Mn₃Sn (I4/mmm, #139) (ε_biax = +1.2% in the (001) plane) was studied in PBEsol, where its average volume per atom equals 13.8 Å³ per atom. When unstrained Mn3Sn (P63/mmc) is measured, the volume is 15.77 Å³/atom (diffraction).
Within MACE-MPA-0 (machine-learned potential), KNi2Hg9 (P6/mmm) is found to have an average volume per atom of 25.2 Å³ per atom.
FeCrSi₂ (P2₁, #4) (+1.5% uniaxial strain parallel to [100]) was studied in SevenNet-l3i5 (machine-learned potential), where its average volume per atom equals 11.7 Å³ per atom.
Within LDA, Li₅SbO₅ (C2/m, #12) is found to have an average volume per atom of 9.6 Å³ per atom. In the lab, it shows a volume of 9.64 Å³/atom (diffraction).
ZrSnS3Se (P3m1) (at 1.5 GPa) was studied in PET-OMAD-S+D3(BJ) (machine-learned potential), where its average volume per atom equals 20.8 Å³ per atom.
Within PBEsol+D3(BJ), CsBa₂PBr₂ (P6̄m2, #187) is found to have an average volume per atom of 36.8 Å³ per atom.
TaCoAl (Cmmm) was studied in PBEsol, where its average volume per atom equals 13.9 Å³ per atom.
cesium calcium bromide (P6₃/mmc, #194) was studied in LDA, where its average volume per atom equals 33.8 Å³ per atom.
BiNbTe₄ (P2₁/m, #11) was studied in rev-vdW-DF2, where its average volume per atom equals 31.4 Å³ per atom.
Within PBE+D3(BJ), ordered In₀.₅Ga₀.₅S (P6̄m2, #187) is found to have an average volume per atom of 23.8 Å³ per atom.
Within PBEsol, zinc-blende cadmium telluride (at 3 GPa) is found to have an average volume per atom of 32.1 Å³ per atom. In experiments on CdTe (F-43m) at ambient pressure, the volume is 34.01 Å³/atom (diffraction).
Within PBEsol, SbSn₂ (P2, #3) is found to have an average volume per atom of 27.3 Å³ per atom.